DFT results

- rhombohedral Ca3WO6 (R-3, no. 148): DFT-r2SCAN calculated band-gap energy 3.81 eV [measured: Ca3WO6 (P21/c): band gap 3.6 eV (powder, diffuse reflectance)]
- BaSr3Bi4O12 (P1): r²SCAN + SOC (remark: The undoped crystal's own electrons and holes change the coefficient by 10 μV/K or more up to 10¹⁸ per cm³ at 600 K and up to 10¹⁹ at 900 K, and the second set's often at heavier doping and lower temperature too. Those values, of which some even have their sign reversed, hang on the gap, and on giving electrons and holes the same relaxation time. r2SCAN usually makes a gap too narrow. HSE06 gives these bands a gap of 0.96 eV) intrinsic thermopower along the third most conductive direction at 300 K -800 μV/K, intrinsic thermopower along the third most conductive direction at 600 K -330 μV/K, intrinsic thermopower along the third most conductive direction at 900 K -209 μV/K
- orthorhombic Sr3Cu2O5 (Immm, no. 71): DFT-r2SCAN magnetic moment per atom 0.00 μ_B/atom
- monoclinic Ba2SrGa2As4 (C2/m, no. 12), hole-type charge carriers: r²SCAN + SOC (remark: The undoped crystal's own electrons and holes change the coefficient by 10 μV/K or more up to 10¹⁹ per cm³ at 300 K, up to 10²⁰ at 600 K and up to 10²⁰ at 900 K, and the second set's often at heavier doping and lower temperature too. Those values, of which some even have their sign reversed, hang on the gap, and on giving electrons and holes the same relaxation time. r2SCAN usually makes a gap too narrow. HSE06 gives these bands a gap of 0.44 eV) thermoelectric power at 600 K and a carrier density of 1e+18 cm⁻³ -80 μV/K, thermoelectric power at 600 K and a carrier density of 1e+19 cm⁻³ 7 μV/K, thermoelectric power at 600 K and a carrier density of 1e+20 cm⁻³ 200 μV/K, thermoelectric power at 600 K and a carrier density of 1e+21 cm⁻³ 71 μV/K
- orthorhombic LiRh3 (Imm2, no. 44): DFT-r2SCAN dimensionless electron–phonon coupling (EPC) strength λ 0.41, share of the total EPC constant due to the three lowest-frequency phonon branches 37 %, superconducting transition temperature 0.43 K, T_c^aniso 0.54 K, McMillan T_c 0.48 K, Tc (Allen-Dynes) 0.48 K
- hexagonal Tb2OSeF2 (P6_3/m, no. 176), 300 K: DFT-r2SCAN phononic part of the thermal conductivity for heat flow along the crystallographic a axis 2.1 W m⁻¹ K⁻¹, phonon thermal conductivity along b 2.1 W m⁻¹ K⁻¹, κ_ph ∥ c 6.2 W m⁻¹ K⁻¹
- rhombohedral Na3Tl3CaI8 (R-3m, no. 166): r²SCAN+rVV10 ω_max 195 cm-1, frequency of the uppermost LO branch as q → 0 195 cm-1, centroid of the phonon DOS 78 cm-1, equivalent Debye temperature for the first phonon frequency moment 149 K, width of the largest phonon bandgap 26 cm-1, zero-point energy correction 14.4 meV atom⁻¹
- chalcopyrite CuBS2, hole-type charge carriers: r²SCAN + SOC thermoelectric power at 600 K and a carrier density of 1e+18 cm⁻³ 713 μV/K, thermoelectric power at 600 K and a carrier density of 1e+19 cm⁻³ 516 μV/K, thermoelectric power at 600 K and a carrier density of 1e+20 cm⁻³ 329 μV/K, thermoelectric power at 600 K and a carrier density of 1e+21 cm⁻³ 175 μV/K
- tetragonal BaNd2CuO5 (P4/mbm, no. 127): DFT-r2SCAN ω_max 650 cm-1, centroid of the phonon DOS 268 cm-1, equivalent Debye temperature for the first phonon frequency moment 514 K, width of the largest phonon bandgap 0 cm-1, zero-point energy correction 49.8 meV atom⁻¹, c_v at 298 K 0.335 J/g·K
- monoclinic Y4Ga2O9 (P2_1/c, no. 14): DFT-r2SCAN formation enthalpy -3.28 eV per atom
- CuMg6ZnO8 (P4/mmm): DFT-r2SCAN (remark: has imaginary modes; without LO-TO splitting) highest-frequency Γ mode without LO–TO splitting 617 cm-1
- AgAlTe2 (Pmn21): r²SCAN and r²SCAN+rVV10 static dielectric constant ε_0 10.9
- triclinic CoRhF6 (P-1, no. 2): r²SCAN+U cobalt phonon band centre 218 cm-1, rhodium phonon band centre 277 cm-1, fluorine phonon band centre 324 cm-1
- tetragonal Ca4AsNSe (I4mm, no. 107): DFT-r2SCAN (remark: signs depend on the cell's orientation) electronic EO coefficient r33^el -0.05 pm/V, electronic EO coefficient r13^el 0.30 pm/V, electronic EO coefficient r51^el 0.32 pm/V
- trigonal BaCa2Bi2 (P-3m1, no. 164): r²SCAN + SOC (remark: The undoped crystal's own electrons and holes change the coefficient by 10 μV/K or more up to 10¹⁸ per cm³ at 900 K, and the second set's often at heavier doping and lower temperature too. Those values hang on the gap, and on giving electrons and holes the same relaxation time. r2SCAN usually makes a gap too narrow. HSE06 gives these bands a gap of 1.18 eV) undoped electrical conductivity over relaxation time along the a axis at 600 K 0.00029 ×10¹⁸ per Ω m s, undoped electrical conductivity over relaxation time along the a axis at 900 K 0.019 ×10¹⁸ per Ω m s, undoped electrical conductivity over relaxation time along the c axis at 600 K 0.00022 ×10¹⁸ per Ω m s, undoped electrical conductivity over relaxation time along the c axis at 900 K 0.012 ×10¹⁸ per Ω m s
- monoclinic Rb3HSe2O8 (C2/c, no. 15), hole-type charge carriers: HSE06 + SOC (remark: The holes are so heavy that they may hop rather than move in bands, which the calculation assumes) thermoelectric power at 600 K and a carrier density of 1e+18 cm⁻³ 796 μV/K, thermoelectric power at 600 K and a carrier density of 1e+19 cm⁻³ 597 μV/K, thermoelectric power at 600 K and a carrier density of 1e+20 cm⁻³ 399 μV/K, thermoelectric power at 600 K and a carrier density of 1e+21 cm⁻³ 205 μV/K
- tetragonal SrZnAsF (P4/nmm, no. 129): DFT-r2SCAN (remark: without LO-TO splitting) highest-frequency Γ mode without LO–TO splitting 296 cm-1
- fergusonite YTaO4 (C2/c, no. 15), hole-type charge carriers: HSE06 + SOC maximum PF/τ at 300 K 8.6 ×10¹⁰ W/(m K² s), maximum PF/τ at 600 K 21 ×10¹⁰ W/(m K² s), maximum PF/τ at 900 K 30 ×10¹⁰ W/(m K² s)
- hexagonal Al5C3N (P6_3mc, no. 186): DFT-r2SCAN effective longitudinal optical phonon frequency 88 meV
- orthorhombic Pb5ZrTi4O15 (Cmm2, no. 35): DFT-r2SCAN k²_max (thickness-shear mode) 29.4 %, maximum e_31,f 3.07 C/m2, maximum harvesting FOM (e_31,f)²/(ε_0ε_r) 21.2 GPa
- rhombohedral ordered Mg0.5Hg0.5Se (R3m, no. 160): r²SCAN+rVV10 and r²SCAN ⟨ε_∞⟩ 7.18
- cubic Ag3(SO4)F (P-43m, no. 215): DFT-r2SCAN maximum longitudinal piezoelectric coefficient e_33* 0.58 C/m2, largest longitudinal piezoelectric charge coefficient 32.6 pC/N, highest piezoelectric d constant for shear deformation 56.5 pC/N, absolute value of the hydrostatic piezoelectric charge coefficient 0.0 pC/N, highest longitudinal piezoelectric coefficient g 309 mV m/N, maximum piezoelectric coupling k² for the thickness mode 4.9 %
- AuGeAs (C2): DFT-r2SCAN ω_max 271 cm-1, centroid of the phonon DOS 162 cm-1, equivalent Debye temperature for the first phonon frequency moment 311 K, width of the largest phonon bandgap 17 cm-1, zero-point energy correction 30.2 meV atom⁻¹, c_v at 298 K 0.204 J/g·K
- CaCuTeF (P4/nmm), holes: r²SCAN + SOC maximum PF/τ at 300 K 11 ×10¹⁰ W/(m K² s), maximum PF/τ at 600 K 31 ×10¹⁰ W/(m K² s), maximum PF/τ at 900 K 50 ×10¹⁰ W/(m K² s)
- cubic Sr4MnSn3O12 (Im-3m, no. 229): r²SCAN+U (remark: has imaginary modes) minimum phonon frequency (negative if imaginary) -147 cm-1, ω_max 857 cm-1
- orthorhombic ordered CdTe0.75S0.25 (Pmm2, no. 25): HSE06 + SOC undoped electrical conductivity over relaxation time along the a axis at 600 K 4.8e-05 ×10¹⁸ per Ω m s, undoped electrical conductivity over relaxation time along the a axis at 900 K 0.0038 ×10¹⁸ per Ω m s, intrinsic electrical conductivity in the b direction divided by the relaxation time at 600 K 3.3e-05 ×10¹⁸ per Ω m s, intrinsic electrical conductivity in the b direction divided by the relaxation time at 900 K 0.0027 ×10¹⁸ per Ω m s, undoped electrical conductivity over relaxation time along the c axis at 600 K 3.8e-05 ×10¹⁸ per Ω m s, undoped electrical conductivity over relaxation time along the c axis at 900 K 0.0031 ×10¹⁸ per Ω m s
- orthorhombic Cu4ZnFeGe2S8 (Amm2, no. 38), 300 K: DFT-r2SCAN percentage ratio of third-order to harmonic forces under classical thermal sampling 21, 4ph percentage of the scattering rate of heat-carrying modes 14, tunnelling contribution as a percentage of thermal conductivity 2
- monoclinic Sr7Mn4O15 (P2_1/c, no. 14): r²SCAN+U and HSE06 ω_LO,max 822 cm-1
- orthorhombic ZnSiN2 (Pna2_1, no. 33): DFT-HSE06 high-frequency dielectric constant 4.61, refractive index 2.15, refractive index anisotropy (Δn) 0.036, sub-bandgap reflectance 0.133, high-frequency polarizability α_∞ 5.36 Å³ per formula unit [measured: ZnSiN2 (Pna21): refractive index 2.18 (film, at 676.4 nm, in the basal plane, TM guided mode, assumed to be n_y)]
- monoclinic La2P3N7 (C2/c, no. 15), hole-type charge carriers: r²SCAN + SOC thermoelectric power at 600 K and a carrier density of 1e+18 cm⁻³ 773 μV/K, thermoelectric power at 600 K and a carrier density of 1e+19 cm⁻³ 575 μV/K, thermoelectric power at 600 K and a carrier density of 1e+20 cm⁻³ 377 μV/K, thermoelectric power at 600 K and a carrier density of 1e+21 cm⁻³ 182 μV/K
- orthorhombic YAl2N3 (Cmc2_1, no. 36): DFT-r2SCAN E_above_hull 99 meV atom⁻¹, E_coh 5.92 eV per atom, density 4.12 g/cc
- orthorhombic La3AlTe6 (Cmc2_1, no. 36): r²SCAN+rVV10 and r²SCAN frequency ω of the strongest infrared-active mode 314 cm-1, band strength A of the most intense IR absorption 392 km/mol, sum of infrared (IR) band intensities 2483 km/mol, ω_LO,max 326 cm-1